the gallium antimonide GaSb was studied in r2SCAN, where its atomic volume equals 28.8 Å³/atom. Within r2SCAN, Pd13Ge2 [P-1] is found to have an atomic volume of 14.9 Å³/atom. Within r2SCAN+rVV10, m-ZrO₂ is found to have an atomic volume of 11.7 Å³/atom. Experimentally, ZrO2 (P21/c) has a volume of 11.74 Å³/atom (diffraction). Within r2SCAN, the zirconium manganese germanide Zr₃Mn₄Ge₄ [Immm] is found to have an atomic volume of 16.7 Å³/atom. the barium indium oxide Ba₃In₂O₆ [I4/mmm] was studied in r2SCAN, where its atomic volume equals 17.4 Å³/atom. In the lab, Ba3In2O6 (I4/mmm) shows a volume of 17.33 Å³/atom (diffraction). Mg₃Se₂S [Cc] was studied in HSE06, where its atomic volume equals 25.1 Å³/atom. the calcium manganese antimonide CaMnSb₂ [P4/nmm] was studied in r2SCAN, where its atomic volume equals 26.1 Å³/atom. the bismuth indium selenide Bi₃In₃Se₈ [R3̄m] was studied in r2SCAN+rVV10, where its atomic volume equals 29.9 Å³/atom.